Computed values

With PBEsol, we obtain for rhombohedral Bi1 O6 Sb1 Sr2 [R-3, no. 148] a volume per atom of 14.7 A^3/atom. With HSE06+D3(BJ), we obtain for monoclinic S2 Sb1 [P21, no. 4] (at the lattice parameters of AsS2) a theoretical energy band gap of 1.41 eV. Calculations on rhombohedral Ba2 Li1 Pd1 [R3m, no. 160] (at the lattice parameters of Ba2NiLi) with MVS yield a density of states within about 0.2 eV of the Fermi energy of 0.959 states/eV per atom and a mean magnitude of the group velocity on the Fermi surface of 2.778 10⁵ m/s. With LDA, we obtain for tetragonal Fe2 Pd1 Pt1 [P4/mmm, no. 123] (+2.4% isotropic strain within the (001) plane) a volume per atom of 13.2 A^3/atom. Calculations on orthorhombic mercuric fluoride (HgF2) [Pnma, no. 62] (+2% uniaxial strain parallel to [100]) with r2SCAN yield a wavenumber of the lowest-lying optical phonon at the Brillouin zone centre (negative if imaginary) of 38.53 1/cm. With PBEsol+DMFT, we obtain for monoclinic Mg1 Ni4 Sb1 [C2/m, no. 12] (at the lattice parameters of Ni4ZnSb) a theoretical energy band gap of 0.00 eV. With HSE06, we obtain for trigonal Cd7 S8 Zn1 [P3m1, no. 156] (at the lattice parameters of Cd7ZnSe8) a theoretical minimum direct band gap of 1.850 eV. Calculations on tetragonal Cu2 Sc3 Zn1 [P4/mmm, no. 123] with rMS-RPBEl yield a ΔE_f of -0.32 eV/atom. Calculations on hexagonal In3 Ir2 Ta3 [P-62m, no. 189] with r2SCAN yield a ΔE_f of -0.26 eV/atom. With PBEsol, we obtain for rhombohedral C1 Ge4 [R3m, no. 160] (+1% isotropic strain within the (0001) plane) a volume per atom of 18.6 A^3/atom. Calculations on monoclinic Mg3 S2 Se2 Zn1 [C2, no. 5] with PBEsol+D3(BJ) (remark: doubtful: it includes the strain energy of another functional's geometry) yield a ΔE_f of -1.17 eV/atom. With PBEsol, we obtain for monoclinic Ga3 Ge1 Mg6 Si2 [C2, no. 5] a density of 3.481 g cm⁻³, a mean nearest-neighbour distance of 2.593 angstrom, an a-axis lattice constant of 8.846 angstrom, a unit-cell edge length b of 9.612 angstrom, a unit cell dimension c of 5.654 angstrom and a β angle of the conventional unit cell of 106.2 deg. Calculations on monoclinic Ag1 In1 Mg1 Sn1 [Cm, no. 8] with PBEsol yield a density of 6.441 g cm⁻³, a mean nearest-neighbour distance of 2.781 angstrom, an a-axis lattice constant of 7.692 angstrom, a unit-cell edge length b of 5.101 angstrom, a unit cell dimension c of 5.369 angstrom and a β angle of the conventional unit cell of 116.5 deg. With r2SCAN, we obtain for tetragonal Be1 Hg3 Te4 [I-42m, no. 121] a theoretical minimum direct band gap of 0.394 eV. With HISS, we obtain for rhombohedral As4 Ga2 In3 Sb1 [R3m, no. 160] a volume per atom of 26.9 A^3/atom. With MN15, we obtain for CdZn3Te3Se [Pmm2] a theoretical energy band gap of 2.59 eV. Calculations on orthorhombic C1 N4 Sn2 [Aea2, no. 41] with r²SCAN+D3(BJ) (remark: doubtful) yield a m_h* (harmonic average over directions) of 2.740 m_0. With HISS, we obtain for monoclinic Au3 Bi1 Sb2 Sn6 [C2/m, no. 12] a theoretical energy band gap of 0.00 eV. With HISS, we obtain for trigonal dicesium hexachloroplutonate (Cs2PuCl6) [P-3m1, no. 164] a volume per atom of 33.5 A^3/atom. Experimentally, it has a volume of 32.26 Å³/atom (diffraction). Calculations on tetragonal Al3 Ir2 Mn1 [P4/mmm, no. 123] with PBEsol yield a total magnetic moment per atom of 0.26 μB/atom. Calculations on orthorhombic Ag2 Al3 Cu2 Pt1 [Cmm2, no. 35] with PBEsol yield a wavenumber of the lowest-lying optical phonon at the Brillouin zone centre (negative if imaginary) of 36.07 1/cm. Calculations on trigonal Li2 N2 Ti1 [P-3m1, no. 164] (+2.4% uniaxial strain parallel to [1-100]) with r2SCAN yield a volume per atom of 8.9 A^3/atom. With HSE06, we obtain for monoclinic Al2 Cu1 Pt1 [Cm, no. 8] a theoretical energy band gap of 0.00 eV. With PET-MAD-S 1.6 (machine-learned potential), we obtain for Li3SbSe3S [Cm] a volume per atom of 24.3 A^3/atom.